Calculated properties

Q: What does GW (G0W0 from r2SCAN) give for Pd substituting for Ca in cubic CaSiO3 perovskite (Pm-3m) (25% Pd) (remark: doubtful: the cells may differ in a second way, such as a distortion that only some of them made, so their differences needn't come from the stated change)?
A: The calculated largest energy gap near the Fermi level is 3.120 eV and the calculated HOMO-LUMO gap is 3.120 eV.

Task: estimate the HSE12s result for Ga substituting for Ta in B-Ta2O5 (C2/c) (25% Ga).
Answer: calculated largest energy gap near the Fermi level 3.049 eV, calculated HOMO-LUMO gap 3.049 eV, net spin magnetic moment per cell 2 Bohr magnetons and maximum site-projected spin moment 0.759 Bohr magnetons
Experiment gives undoped Ta2O5 (phase not stated) a band gap of 4.0 eV (approximate).

Task: estimate the r²SCAN result for Ga5AlP3Sb3 (Pmm2).
Answer: calculated largest energy gap near the Fermi level 0.566 eV and calculated HOMO-LUMO gap 0.566 eV

Task: estimate the PBEsol0 result for CdZn7Se2Te6 (Pmm2).
Answer: calculated largest energy gap near the Fermi level 2.410 eV and calculated HOMO-LUMO gap 2.410 eV

Q: What does GGA-PBEsol give for a Nb-for-Re substitution (Nb_Re) in SrReF6 (R-3) (1-in-4 replacement)?
A: The calculated largest energy gap near the Fermi level is 1.545 eV and the calculated HOMO-LUMO gap is 0.000 eV.

Task: estimate the HSE06+D3(BJ) result for In2Ga2Se3Te (P3m1).
Answer: calculated largest energy gap near the Fermi level 1.094 eV and calculated HOMO-LUMO gap 1.094 eV

Task: estimate the TASK result for SnGe5Si2 (Pmm2).
Answer: calculated largest energy gap near the Fermi level 0.510 eV and calculated HOMO-LUMO gap 0.510 eV

Task: estimate the r²SCAN result for a C-for-N substitution (C_N) (site 2 of 6) in ScAl2N3 (Cm) (x_C = 16.7%) (remark: doubtful).
Answer: calculated largest energy gap near the Fermi level 2.100 eV

Task: estimate the HSE result for a Ge-for-S substitution (Ge_S) (site 4 of 6) in NbS3-I (P-1) (1-in-24 replacement).
Answer: calculated largest energy gap near the Fermi level 0.968 eV and calculated HOMO-LUMO gap 0.968 eV
Measurements on undoped NbS3 (P-1) find a band gap of 1.0 eV (photoconduction edge).

Task: estimate the DD-RSH-CAM result for MnSnF6 (P-1).
Answer: calculated largest energy gap near the Fermi level 8.540 eV, calculated HOMO-LUMO gap 8.540 eV and maximum site-projected spin moment 4.573 Bohr magnetons

Q: What does HSE give for a neutral Br-site vacancy (V_Br) in MoOBr4 (I4) (supercell of 30 atoms)?
A: The calculated largest energy gap near the Fermi level is 0.414 eV, the calculated HOMO-LUMO gap is 0.273 eV, the net spin magnetic moment per cell is 1 Bohr magnetons and the maximum site-projected spin moment is 0.467 Bohr magnetons.

Q: What does HSE give for H substituting for F in a sheet of UO2F2 (1 in 14)?
A: The calculated largest energy gap near the Fermi level is 4.580 eV and the calculated HOMO-LUMO gap is 4.580 eV.